Computed values

Al5 P1 Sb4 in R3m by PBE => calculated density 3.837 g/cm³, mean nearest-neighbor separation 2.598 Å, unit cell dimension a 4.305 Å, cell length c 52.81 Å, avg. NN distance at the Al site (4 neighbors) 2.640 Å
double perovskite Ba2MnWO6 by PBEsol => calculated density 7.414 g/cm³, mean nearest-neighbor separation 2.148 Å, unit cell dimension a 8.173 Å, avg. NN distance at the Mn site (6 neighbors) 2.151 Å [measured: a = 8.203 Å (X-ray powder diffraction)]